Calculated properties

Within HSE06+D3(BJ), SSeSn (P2_1/m) is found to have a calculated band gap of 1.30 eV. Measurements on SSeSn (alloy, P-3m1) find a band gap of 1.59 eV (nanostructure, diffuse reflectance).
Nb (Im-3m) was studied in PET-MAD-S 1.6 (machine-learned potential), where its shear modulus (Hill average) equals 7.86 GPa, its Young's modulus (Hill average) equals 23.01 GPa, its elastic constant C11 equals 142.6 GPa, its elastic constant C12 equals 88.74 GPa and its elastic constant C44 equals 2.27 GPa. Measurements on it find a shear modulus of 37.2 GPa (293 K, isotropic aggregate), a Young's modulus of 100 GPa (bcc), a C11 of 246 GPa (bcc), a C12 of 134.5 GPa (bcc, single crystal, 300 K) and a C44 of 28.2 GPa (single crystal).
Within PET-OMAD-S (machine-learned potential), the (110) In surface (Fm-3m) (d_slab = 9.8 Å) is found to have a surface energy of 0.47 J/m². In the lab, In (I4/mmm) shows a mean surface energy of 0.63 J/m² (generally measured just below melting point).
ThSiO4 (I41/amd) was studied in HSE06, where its calculated smallest direct gap equals 7.077 eV.